First-principles data

HSE06+D3 gives monoclinic SnGeI4 (Pm) an atomic volume of 37.3 Å3/atom.

r2SCAN gives hexagonal Sc2CCl (P6_3/mmc) an atomic volume of 15.8 Å3/atom.

r2SCAN+rVV10 gives orthorhombic HgBrCl (Cmc2_1) a calculated bandgap energy of 2.77 eV.

r2SCAN+rVV10, from the Fermi surface predicts that Lu3BC3 (Cmcm) has a direction-averaged plasma frequency of 2.18 eV.

r2SCAN gives CoPtO2 (R-3m) a ρph(300 K) along the best-conducting direction (r2SCAN) of 2.53 μΩ·cm, a ratio of the largest to the smallest principal resistivity calculated with r2SCAN of 1427.48, a phonon-limited resistivity at 77 K from the Ziman formula (r2SCAN) of 0.65 μΩ·cm, a temperature coefficient of the phonon-limited resistivity at 300 K in r2SCAN of 0.36 % per K, a Drude transport lifetime τtr at T = 300 K of 55.8 fs and a Drude plasma frequency calculated with r2SCAN of 4.81 eV.

r2SCAN+rVV10 predicts that Si7PH7 (Pm) has a formation energy per atom of 0.03 eV per atom.

the Bethe-Salpeter equation (on r2SCAN's bands) predicts that tetragonal BaSrHfTiO6 (P4mm) has an Eb^BSE (lowest singlet exciton) of 0.339 eV, a splitting between the lowest singlet and the lowest bright exciton of 0.000 meV, a total oscillator strength of the lowest bright exciton of 0.57 per nm³, an oscillator strength of the first bright exciton along its strongest polarization direction of 0.8 per nm³ and a singlet–triplet energy gap ΔEST of 18.3 meV.

r2SCAN predicts that rhombohedral SbSiTe3 (R-3) has an electron DOS mass of 0.15 m0, a lowest eigenvalue of the electron effective-mass tensor at the r2SCAN level of 0.13 m0, a maximum eigenvalue of the r2SCAN electron effective mass tensor of 0.30 m0, a vertical energy gap from the conduction band edge to the next band up of 0.51 eV, a valence-band DOS effective mass of 0.57 m0 and a smallest principal effective mass of holes of 0.28 m0.

phonons alone in PBEsol, at 300 K gives tetragonal CaNiCuSi2 (I-4m2) a 300 K mean free path of conduction electrons of 8.6 nm.

r2SCAN, of the electrons alone, at long wavelengths gives monoclinic SrBrO2(ClO2) (Cm) an index of refraction of 1.775 and a birefringence Δn of 0.369.

HSE06 predicts that orthorhombic SiS2 has a calculated bandgap energy of 4.02 eV.

r2SCAN, of the electrons alone, at long wavelengths gives orthorhombic Na2PdAs2 (Cmcm) an index of refraction of 3.527 and a birefringence Δn of 0.928.

r2SCAN gives LiLuPd2 (Fm-3m) a mass density of 9.57 g cm⁻³, a ΔE vs. competing phases of 28 meV/atom, a cohesive energy of 4.24 eV per atom and a DOS at EF of 0.37 per eV per atom.

r2SCAN, averaged at 300 K gives Sn3Se2I2 (R-3m) a mean hole effective mass mh* of 0.16 m0.

As measured, AgFeS2 (I-42d) has a volume of 20.04 Å³/atom (diffraction). r2SCAN predicts that lenaite (AgFeS2) has an atomic volume of 20.8 Å3/atom.

r2SCAN predicts that RuSb (Pnma) has a ρph(300 K) along the most conductive axis of 32.68 μΩ·cm.